DFT results

ordered Sn0.125Ge0.125Si0.75 in Pm, [100], [001] shear strain component = +0.75%; DFT-PBEsol; energy relative to the unstrained structure 0.155 meV atom⁻¹; shear stress 0.303 GPa
CIN in R3m, at a pressure of 1 GPa; HSE06+D3 (remark: without LO-TO splitting); highest optical phonon frequency at Γ 2310 cm^-1 [experiment: CIN (R3m) at ambient pressure: highest zone-centre phonon 2172 cm⁻¹ (78 K, Raman)]
CuHfSc4 in P4/mmm, in the unit cell of Sc4HfAg; HISS; electronic density of states near the Fermi level (within about 0.2 eV) 0.636 states/eV per atom
BaBiO6SbSr in Cm; rev-vdW-DF2; volume per atom 15.4 Å³ per atom